Computed values

compound & symmetry & system & method & remark & cell volume per atom [A^3/atom] & lab value \\
\hline
monoclinic Al$_{2}$As$_{3}$Ga$_{2}$P & Cm & - & MACE-MPA-0 (machine-learned potential) & - & 22.8 & - \\
CoSb$_{3}$ skutterudite & - & - & MACE-MPA-0 (machine-learned potential) & - & 23.8 & volume = 23.69 Å³/atom (diffraction) \\
fluorite-type H$_{2}$La & Fm-3m & - & LDA & - & 14.3 & volume = 15.00 Å³/atom (diffraction) \\
orthorhombic Ag$_{3}$Bi$_{2}$Cu$_{3}$ & Pmm2 & (001)-plane biaxial strain: -3% & PBE & - & 18.9 & - \\
CdI2-type S$_{2}$Si & - & - & PBE+D3(BJ) & - & 17.7 & S2Si (I-42d): volume = 21.34 Å³/atom (diffraction) \\
CoAg2Al5 & P-3m1 & +1.6% uniaxial strain along [0001] & EAM (force field) & doubtful: it relaxed to a cell whose proportions differ from the given one's by over 8% & 16.2 & - \\
HfMoS4 & P-6m2 & - & optB88-vdW & - & 20.1 & - \\
Hg6S2Se3Te & P3m1 & - & PET-MAD-S 1.6 (machine-learned potential) & - & 29.4 & - \\
trigonal B$_{2}$NP & P-3m1 & - & rev-vdW-DF2 & - & 10.7 & - \\
Pt3TeSSe4 & Cm & - & rev-vdW-DF2 & - & 21.3 & - \\
orthorhombic HfN$_{4}$TaW$_{2}$ & Pmm2 & Pmm2 site ordering, fraction of unlike pairs = 22% & LDA & - & 10.3 & - \\
cubic AlSb & - & - & PET-MAD-S 1.6 (machine-learned potential) & - & 29.6 & volume = 28.86 Å³/atom (diffraction) \\
triclinic Cs$_{2}$Li$_{2}$O$_{4}$Si & P-1 & (100)-plane biaxial strain: -1.2% & PBE & - & 16.4 & - \\
rhombohedral Sb & R-3m & - & PBE & - & 31.8 & volume = 30.20 Å³/atom (diffraction) \\
hexagonal FeIn$_{3}$Y$_{10}$ & P6$_{3}$/mmc & - & PBE & - & 28.4 & - \\
orthorhombic Al$_{3}$Ti & Cmmm & - & r²SCAN & - & 15.9 & - \\